First-principles data

At the r²SCAN level, AgAuTeS3 [P21/m] shows an atomic volume of 23.3 Å³ per atom.
At the r2SCAN+rVV10 level, RbLiSi10O21 [P2/c] shows an atomic volume of 13.2 Å³ per atom.
According to r²SCAN, intermetallic HfPt5Be [P4/mmm] has an atomic volume of 15.1 Å³ per atom.
Experimentally, FePt (P4/mmm) has a volume of 13.80 Å³/atom (diffraction). According to r²SCAN, intermetallic FePt [Pmma] has an atomic volume of 14.0 Å³ per atom.